Simulation summary

When the point defect Se_O (site 2 of 2) in monoclinic NaZnSO4F (space group #15) (1 in 16) is calculated with HSE06, the calculated largest gap near E_F is 4.537 eV and the calculated E_gap (HOMO-LUMO) is 4.537 eV.
We ran DD-r²SCANH on the neutral point defect Zr_Pb in monoclinic Tl2PbZrS4 (thallium lead zirconium sulfide) (space group #15) (32-atom cell) (remark: doubtful: the moment doesn't fit the electron count, so bands are partly filled on this k-mesh) and found that its calculated largest gap near E_F is 0.769 eV, its calculated E_gap (HOMO-LUMO) is 0.000 eV, its net spin magnetisation per cell is 1.5 μ_B and its maximum spin magnetic moment on a single atom is 0.508 μ_B.
When the point defect P_N (3-fold site) in rhombohedral trithorium tetranitride (space group #166) (3.57% P) is calculated with DSH, the calculated largest gap near E_F is 2.597 eV and the calculated E_gap (HOMO-LUMO) is 2.597 eV. Measurements on undoped Th3N4 (R-3m) find a band gap of 1.7 eV.
We ran HSE06 on the point defect Cu_Mn in betaII-dilithium manganese silicate (1 in 4) (remark: doubtful) and found that its calculated largest gap near E_F is 2.354 eV, its calculated E_gap (HOMO-LUMO) is 1.909 eV, its net spin magnetisation per cell is 14 μ_B and its maximum spin magnetic moment on a single atom is 4.533 μ_B.